Sc3Na2KSe6 (Cm, monoclinic) by r²SCAN => orientationally averaged electronic relative permittivity εr,∞ 6.067, direction-averaged n(0) 2.463
MoSi2-type Ti2Pd (I4/mmm), -4.5% biaxial strain in the (100) plane by r²SCAN => atomic volume 15 Å^3/atom [experiment: unstrained Ti2Pd (I4/mmm): volume 16.00 Å³/atom (diffraction)]
InKCs2BrCl3 (Pm, monoclinic) by HLE16 => CBM effective mass 1.04 m0
Nb4CN3 (P-3m1, trigonal) by GGA-PBEsol (remark: without LO-TO splitting) => highest phonon wavenumber at q = 0 (without LO–TO splitting) 724 cm-1
AuLi2As (Cmcm, orthorhombic) by GGA-PBEsol => heat of formation -0.6 eV atom⁻¹
CaAgSeCl (R-3m), -1.5% biaxial strain in the (0001) plane by revPBE0 => calculated energy band gap 3.4 eV
AlB2N3 (I-4m2, tetragonal), at 3 gigapascals by r²SCAN (remark: without LO-TO splitting) => highest phonon wavenumber at q = 0 (without LO–TO splitting) 1137 cm-1
CuAg2SiSSe3 (Cm, monoclinic) by r²SCAN => atomic volume 22 Å^3/atom
B5N3P2 (Imm2, orthorhombic) by PET-MAD-S 1.6 (machine-learned potential) => shear modulus (VRH average) 224.0 GPa, isotropic Young's modulus in the Voigt–Reuss–Hill (VRH) scheme 510.5 GPa, isotropic Poisson ratio (VRH) 0.140, empirically predicted hardness HV 33.82 GPa, longitudinal acoustic velocity (polycrystalline average) 12.77 km s⁻¹, shear sound speed (polycrystalline) 8.264 km s⁻¹
Al2CoY (Cmcm, orthorhombic) by PET-OMat-S (machine-learned potential) (remark: without LO-TO splitting) => highest phonon wavenumber at q = 0 (without LO–TO splitting) 335 cm-1
L12 CrPd3 (Pm-3m), -1% uniaxial strain along [001] by GGA-PBEsol => net spin moment 0.0 μB/atom
Ba2AgCu (R3m), -3% biaxial strain in the (11-20) plane by r²SCAN (remark: without LO-TO splitting) => highest phonon wavenumber at q = 0 (without LO–TO splitting) 149 cm-1
InScN2 (P4/nmm, tetragonal), +1.5% (001) biaxial strain, out-of-plane dimension fixed by TPSSh => calculated smallest direct gap 1.383 eV
InSc2YN (P4/mmm, tetragonal) by r2SCAN+D3(BJ)-ATM => density of electronic states g(E) within roughly 0.2 eV on either side of the Fermi level 0.466 states/eV per atom
Pt2Ru4NbTa (I4/mmm, tetragonal) by optPBE-vdW => heat of formation -0.4 eV atom⁻¹
Pb4S2SeTe (I-4m2, tetragonal), at 1.5 gigapascals by SevenNet-0 (machine-learned potential) => atomic volume 29 Å^3/atom
In4NP3 (Cm, monoclinic) by r²SCAN => lattice constant a 13.32 angstrom, b-axis length 4.014 angstrom, cell parameter along the c axis 6.958 angstrom, mass density 5.138 g/cc, average nearest-neighbour interatomic distance 2.363 angstrom, angle β between the conventional lattice vectors a and c 100.5 deg
SnCoCl5F (P1, triclinic), at 0.5 gigapascals by HSE => lattice constant a 6.007 angstrom, b-axis length 6.046 angstrom, cell parameter along the c axis 6.382 angstrom, mass density 3.574 g/cc, average nearest-neighbour interatomic distance 2.295 angstrom, min. Co–1NN distance 2.095 angstrom
GaHf2O (R3m, rhombohedral), lattice fixed to that of Ti2GaO by GGA-PBEsol => lowest ω_opt(Γ) (< 0 if imaginary) 95.01 cm-1
Cd3ZnTe3S (Pmm2), +1% uniaxial strain along [001] by GGA-PBEsol (remark: without LO-TO splitting) => highest phonon wavenumber at q = 0 (without LO–TO splitting) 254 cm-1
PdP2O6 (Pmna, orthorhombic), ε_[100] = -1.5%, uniaxial by HSE => calculated smallest direct gap 4.133 eV, E_strain 1.190 meV per atom, uniaxial stress σ (positive in tension) -1.739 GPa
BaCuSn3 (I4mm) by BEEF-vdW => lowest ω_opt(Γ) (< 0 if imaginary) 59.88 cm-1
Cd2Br5Cl (C2) by GGA-PBEsol => atomic volume 36 Å^3/atom
Al4CO4 (Cmc2_1, orthorhombic), +1% (001) biaxial strain, out-of-plane dimension fixed by r²SCAN => lowest ω_opt(Γ) (< 0 if imaginary) 160.8 cm-1, orientationally averaged electronic relative permittivity εr,∞ 3.154, direction-averaged n(0) 1.776 [experiment: unstrained Al4CO4 (orthorhombic): refractive index 2.01 (at 589 nm, greatest principal value)]